Computed values

## orthorhombic GeS, nanosheet, 2-layer stack
PBE0@PBE results
calculated bandgap: 2.8 eV
experiment: GeS (Pnma): band gap 1.6 eV (nanostructure, 60 layers, absorption edge)

## Ga3As2Sb (P3m1), (11-20) surface, 8.4 Å film
AM05 results
calculated bandgap: 1.0 eV

## WMoTe3Se, sheet
HSE06@PBE results
calculated bandgap: 1.7 eV

## layered hexagonal AlN
HSE06@PBE results
calculated bandgap: 4.7 eV
experiment: AlN (adamantine, P63mc): band gap 6.2 eV (300 K)

## SnRbCsI6 (F-43m)
LDA results
calculated bandgap: 0.0 eV

## ordered Ga0.2Al0.8As (Imm2)
GGA-PBEsol results
calculated bandgap: 1.3 eV

## Si3C2Ge (P3m1), (11-20) surface, 6.5 Å film
GGA-PBEsol results
calculated bandgap: 0.0 eV

## alpha-MgCl2 (R-3m)
HSE06@PBE results
calculated bandgap: 7.0 eV
experiment: band gap 9.2 eV

## (110)-oriented AlZnPdSc surface (F-43m), 9.0 Å thick film
LDA results
calculated bandgap: 0.0 eV

## (001)-oriented Pt surface, 11.9 Å thick film
MS2 results
calculated bandgap: 0.0 eV
experiment: bulk Pt (Fm-3m): band gap 0 eV (a metal, no gap)

## (110)-oriented rutile TiO2 surface (P42/mnm), 9.7 Å thick film
LDA results
calculated bandgap: 1.4 eV
experiment: bulk TiO2 (rutile, P42/mnm): band gap 3.0 eV

## ferroelectric LiNbO3 (R3c)
HSE results
calculated bandgap: 4.9 eV
experiment: band gap 4.0 eV (approximate value)

## TiF2Cl2 (Cmmm)
PBE0 results
calculated bandgap: 3.3 eV

## NbLuO4 (P2/c)
AM05 results
calculated bandgap: 3.3 eV

## (100)-oriented AlIn2NSb2 surface (I-4m2), 8.2 Å thick film
GGA-PBE results
calculated bandgap: 0.0 eV

## ordered GaSe0.5S0.5 (P3m1)
LDA results
calculated bandgap: 1.1 eV

## YSi2TaO8 (I-4m2)
HSE06@PBE results
calculated bandgap: 5.3 eV

## SnHfSe3S, nanosheet
GGA-PBE results
calculated bandgap: 0.0 eV

## Na2CO3 (C2/m)
HSE06@PBE results
calculated bandgap: 5.7 eV

## CdPbI4 (P2/m), nanosheet, 2-layer stack
LDA results
calculated bandgap: 2.0 eV

## Sn3ZrO8 (I-42m)
HSE06@PBE results
calculated bandgap: 3.1 eV

## Bi3SbTe6 (Cm), sheet, 2 layers
HSE06@PBE results
calculated bandgap: 0.9 eV

## Sb2Se3 (Pnma), nanosheet, 1-layer-thick film
HSE06@PBE results
calculated bandgap: 1.4 eV
experiment: bulk Sb2Se3 (orthorhombic, Pnma): band gap 1.2 eV (0 K, approximate)

## (100)-oriented Pt3W surface (I4/mmm), 7.8 Å thick film
LDA results
calculated bandgap: 0.0 eV

## ordered SnS0.5Te0.5 (R-3m)
HSE results
remark: doubtful: the step to a band edge, which was taken from another method's bands, may not hold here
calculated bandgap: 0.0 eV

## (100)-oriented ordered SnS0.5Se0.5 surface (Pmn21), 8.2 Å thick film
HSE06@PBE results
calculated bandgap: 1.5 eV

## (100)-oriented SnScSe2I surface (I-4m2), 4.5 Å thick film
GGA-PBE results
calculated bandgap: 1.6 eV

## low quartz (SiO2)
HSE06@PBE results
calculated bandgap: 7.5 eV
experiment: band gap 9.0 eV (quartz, approximate)

## InTe (P63/mmc)
PW91 results
calculated bandgap: 0.2 eV
experiment: InTe (P63/mmc): band gap 1.8 eV (film, 2 layers, scanning tunnelling spectroscopy)

## Bi2Te3 (R-3m), sheet, 3 layers
HSE06@PBE results
calculated bandgap: 0.7 eV
experiment: Bi2Te3 (rhombohedral tetradymite, R-3m): band gap 0.14 eV (film, 10 layers, 300 K, ARPES)

## AlGa2P2Sb (I-4m2)
HSE06@PBE results
calculated bandgap: 1.1 eV

## SnGeO4, (001) film, about 8 Å thick ({101} on the underlying tetragonal axes)
LAK results
calculated bandgap: 1.6 eV